DFT results

When Mo1 Nb6 Zn1 in I4/mmm, #139 is calculated with HSE06, the theoretical E_g is 0.0 eV.

When Nb2 S5 in C2/m, #12 is calculated with PBEsol+DMFT, the largest local d moment surviving at long times in the paramagnet is 0.073 μ_B, the maximum instantaneous local moment of a d shell is 1.646 μ_B and the quasiparticle mass enhancement is 1.032.

We ran TASK on ordered W0.75Mo0.25Se2 in P-6m2, #187 and found that its theoretical E_g (direct) is 1.369 eV.

When Cd1 H6 Ir1 Li1 in F-43m, #216 is calculated with N12, the lowest Γ-point phonon frequency excluding acoustic modes (imaginary reported as negative) is -291.7 cm-1, the mean electronic dielectric constant ε_∞ is 5.150, the directionally averaged long-wavelength refractive index is 2.269 and the n_e − n_o is 0.000.

When SrCuGe in P-6m2 is calculated with PBEsol (remark: doubtful: two programs disagree under PBEsol), the ρ × λ parallel to the c axis is 33.56 10⁻¹⁶ Ω m².

When Ag1 H6 Rb2 Rh1 in P-3m1, #164 is calculated with r2SCAN, the m_h* (harmonic average over directions) is 1.419 mₑ.

When Tl2SCl6 in Fm-3m is calculated with r2SCAN, the ΔE_f is -0.7 eV/atom.

When B2AsP in P3m1 (3 + 3 superlattice) is calculated with PET-OMat-S (machine-learned potential), the directionally averaged lattice thermal conductivity κ_L at 300 K is 249.6 W/(m K), the lattice thermal conductivity perpendicular to the c axis at 300 K is 330.4 W/(m K), the lattice thermal conductivity κ_L along c at 300 K is 87.94 W/(m K) and the average lattice thermal conductivity of the isotopically pure crystal at 300 K is 268.1 W/(m K).

When Zn2Sn2AsBiSb2 in C2 is calculated with LDA, the mean density of states in a window of roughly ±0.2 eV centred on E_F is 0.028 states/eV per atom.

We ran SCAN on KYS2 in R-3m and found that its mean atomic volume is 26 Å³ per atom. When it is measured, the volume is 25.54 Å³/atom (293 K, diffraction).

We ran r2SCAN+rVV10 on As4 Ga3 In2 N1 in R3m, #160 (+2% biaxial strain in the (0001) plane) and found that its mean atomic volume is 23 Å³ per atom.

We ran HSE06 on MgCd2HgTe4 in P-42m (at 4 GPa) and found that its theoretical E_g is 1.7 eV.

When As1 Ga7 Sb6 in R3m, #160 is calculated with MS1 (remark: doubtful: it includes the strain energy of another functional's geometry), the ΔE_f is -0.2 eV/atom.

When NiSi2 in Fm-3m (+2.25% biaxial strain in the (110) plane, other dimensions held) is calculated with optPBE-vdW, the mean density of states in a window of roughly ±0.2 eV centred on E_F is 0.323 states/eV per atom, the ⟨v_F⟩ is 7.014 10⁵ m/s, the E_strained − E_unstrained is 11.73 meV per atom and the average in-plane normal stress (+ tensile, − compressive) is 5.946 GPa.

We ran HSE03 on Ag1 Cu2 Sn2 in P-6m2, #187 (on the lattice of PdCu2Sn2) and found that its mean density of states in a window of roughly ±0.2 eV centred on E_F is 0.324 states/eV per atom.

When Sc2Si3 in Imm2 is calculated with optB88-vdW, the mean density of states in a window of roughly ±0.2 eV centred on E_F is 0.406 states/eV per atom.

When Cu5 Mg1 in P-62m, #189 is calculated with HSEsol, the theoretical E_g is 0.0 eV.

We ran PET-MAD-S 1.6 (machine-learned potential) on Ag1 Au2 In6 Ni3 in R-3, #148 (+4.5% biaxial strain in the (0001) plane, other dimensions held) and found that its lowest Γ-point phonon frequency excluding acoustic modes (imaginary reported as negative) is 47.67 cm-1.

When L12 CrNi3 is calculated with PBEsol, the mean density of states in a window of roughly ±0.4 eV centred on E_F is 1.208 states/eV per atom, the near-E_F spin polarization is 65.32 % and the highest spin magnetic moment among all atomic sites is 2.019 μ_B.

When As1 P1 Rh3 in I2_12_12_1, #24 is calculated with PET-MAD-S 1.6 (machine-learned potential), the ΔE_f is -0.6 eV/atom.

When Ge1 O5 Y2 in Cmc2_1, #36 is calculated with PBEsol, the static dielectric constant ε_0 is 14.

When TaNbMoAu in F-43m is calculated with PBEsol, the ΔE_f is 0.0 eV/atom.

When Ag1 Cu1 S1 Se3 Sn1 Sr1 in P1, #1 is calculated with MACE-MPA-0 (machine-learned potential), the lowest Γ-point phonon frequency excluding acoustic modes (imaginary reported as negative) is 27.06 cm-1.

We ran HSE06 on Au1 K3 O2 in Ibam, #72 and found that its lowest Γ-point phonon frequency excluding acoustic modes (imaginary reported as negative) is 41.53 cm-1.